Calculated properties

Task: estimate the DFT (LDA) result for the (100) surface of NaZnAsO4 (I-4) (10.2 Å film).
Answer: theoretical lowest direct band-gap energy E_dir 2.487 eV

Task: estimate the DFT (r2SCAN) result for the (11-20) surface of Cd2ZnSSe2 (P3m1) (10.3 Å film).
Answer: theoretical lowest direct band-gap energy E_dir 1.943 eV

Q: What does DFT (r2SCAN) give for SnTiO3 (P21/m)?
A: The theoretical lowest direct band-gap energy E_dir is 2.487 eV.

Q: What does r2SCAN+rVV10 give for a two-dimensional crystal of Pb2CdO2I2 (C2/m) (2 layers)?
A: The theoretical lowest direct band-gap energy E_dir is 2.674 eV.

Q: What does optB88-vdW give for the (100) surface of La2GeS5 (Pbam) (7.7 Å film)?
A: The theoretical lowest direct band-gap energy E_dir is 0.653 eV.

In the lab, bulk GeI2 (P-3m1) shows a band gap of 2.59 eV (optical measurement).
Q: What does HSEsol give for a two-dimensional crystal of GeI2 (P63mc) (2 layers)?
A: The theoretical lowest direct band-gap energy E_dir is 2.862 eV and the direction-averaged hole mass mh (harmonic mean) is 0.980 m_e.

Task: estimate the hybrid DFT (HSE06) result for BaC2 (C2/c).
Answer: theoretical lowest direct band-gap energy E_dir 3.358 eV

Task: estimate the DFT (LDA) result for GeSi3 (I-42d).
Answer: theoretical lowest direct band-gap energy E_dir 0.537 eV

Q: What does hybrid DFT (HSE06) give for the (11-20) surface of SnGeSiO6 (P312) (9.6 Å film)?
A: The theoretical lowest direct band-gap energy E_dir is 3.458 eV.

Task: estimate the hybrid DFT (HSE06) result for beta-BiF3.
Answer: theoretical lowest direct band-gap energy E_dir 6.000 eV

Q: What does HSE12 give for orthorhombic BaGeO3?
A: The theoretical lowest direct band-gap energy E_dir is 6.050 eV.

Q: What does HISS give for the (110) surface of Sr2ZnPAs (Cmc21) (8.2 Å film)?
A: The theoretical lowest direct band-gap energy E_dir is 1.822 eV.